{"compound": "Ni2Ga4O9", "space_group": "Pbam", "method": "PBE+U", "magnetic moment [Bohr magnetons per atom]": 0.13}
{"compound": "W4S5Se3", "space_group": "Cm", "system": "ordered, space group Cm, 35% unlike pairs", "method": "PBE+D3(BJ)", "ΔH_f [eV/atom]": -0.79}
{"compound": "Pb2Zn2S3Te", "space_group": "P3m1", "method": "PBE", "electron effective mass m* [m_0]": 0.62}
{"compound": "TaNbAsP", "space_group": "Imm2", "method": "MS2", "density of states within about 0.2 eV of the Fermi energy [states/eV per atom]": 0.164, "⟨v_F⟩ [10⁵ m/s]": 3.319}
{"compound": "tetragonal perovskite PbTiO3", "system": "under 16 GPa pressure", "method": "r2SCAN", "harmonic average of the effective mass of holes over crystal directions [m_0]": 0.423}
{"compound": "MnFe2Pd3", "space_group": "Pmmm", "system": "on the lattice of MnFe2Ni3", "method": "PBE", "magnetic moment [Bohr magnetons per atom]": 1.19}
{"compound": "HfZrSi2Se8", "space_group": "Pmm2", "system": "under 7.5 GPa pressure", "method": "LAK", "density of states within about 0.4 eV of the Fermi energy [states/eV per atom]": 0.188}
{"compound": "CuCoNi2", "space_group": "F-43m", "method": "PET-OMat-S (machine-learned potential)", "ΔH_f [eV/atom]": 0.14}
{"compound": "Ga2AsSb", "space_group": "P-4m2", "system": "lattice fixed to that of In2AsSb", "method": "MACE-MPA-0 (machine-learned potential)", "bulk modulus [GPa]": 18}
{"compound": "CuBiTe2", "space_group": "P-4m2", "method": "PBE+D3(BJ)", "a-axis length [Å]": 4.754, "mass density [g/cc]": 7.491, "mean nearest-neighbor separation [Å]": 2.935}
{"compound": "InGa3Al2N6", "space_group": "Cm", "system": "under biaxial strain of -3% in the (010) plane", "method": "PBEsol", "a-axis length [Å]": 16.27, "cell parameter along the b axis [Å]": 3.283, "c [Å]": 5.050, "mass density [g/cc]": 5.687, "mean nearest-neighbor separation [Å]": 1.901, "smallest first-neighbour distance of gallium [Å]": 1.895}
{"compound": "In2GaAlSbAs3", "space_group": "Pmm2", "method": "PBEsol", "maximum distance from Sb to its first-shell neighbors [Å]": 2.766}
{"compound": "CuInSe2", "space_group": "P63/mmc", "method": "PBEsol+U", "remark": "doubtful: the gap is so narrow that the bands may be inverted", "harmonic average of the effective mass of holes over crystal directions [m_0]": 0.562, "experimental value": "CuInSe2 (chalcopyrite, I-42d): hole mass = 0.71 m_e (300 K)"}
{"compound": "TaNbC2", "space_group": "P4/mmm", "method": "r2SCAN", "density of states within about 0.2 eV of the Fermi energy [states/eV per atom]": 0.323, "⟨v_F⟩ [10⁵ m/s]": 8.887}
{"compound": "hessite (Ag2Te)", "method": "revPBE", "remark": "doubtful", "density of states within about 0.4 eV of the Fermi energy [states/eV per atom]": 0.068}
{"compound": "Mg2ZnAs2", "space_group": "I4/mmm", "method": "PBEsol", "mass density [g/cc]": 3.833, "mean nearest-neighbor separation [Å]": 2.467, "a-axis length [Å]": 3.881, "c [Å]": 15.18, "average distance from the As site to the atoms in its nearest-neighbour shell [Å]": 2.289}
{"compound": "FeVO3", "space_group": "R3c", "system": "under biaxial strain of -1.5% in the (0001) plane", "method": "PBEsol", "remark": "doubtful", "mean atomic volume [Å^3/atom]": 9.5}
{"compound": "Ag2SeBr6", "space_group": "Fm-3m", "method": "PBE", "frequency of the lowest Γ-point optical mode (negative values denote imaginary frequencies) [1/cm]": -79.54, "optical birefringence (extraordinary minus ordinary)": 0.000}
{"compound": "TiCr3Al2C2", "space_group": "P3m1", "system": "+1.2% [11-20] uniaxial strain", "method": "PET-OMAD-S (machine-learned potential)", "mean atomic volume [Å^3/atom]": 11.5}
{"compound": "CoCu3", "space_group": "Cmmm", "system": "+1% [100] uniaxial strain", "method": "BLYP", "magnetic moment [Bohr magnetons per atom]": 0.33}
{"compound": "wurtzite GaN", "space_group": "P63mc", "system": "+1.5% biaxial strain in the (0001) plane", "method": "PBEsol", "mean atomic volume [Å^3/atom]": 11.6, "experimental value": "unstrained GaN (P63mc): volume = 11.52 Å³/atom (diffraction)"}
{"compound": "CdHg3Te4", "space_group": "P-4m2", "method": "r2SCAN+D4", "mean atomic volume [Å^3/atom]": 35.0}
{"compound": "RuPd", "space_group": "P4/mmm", "method": "r2SCAN", "mean atomic volume [Å^3/atom]": 14.2}
{"compound": "TaNbSe3", "space_group": "P21/m", "system": "+3% uniaxial strain along [010]", "method": "PET-OMAD-S (machine-learned potential)", "mean atomic volume [Å^3/atom]": 19.8}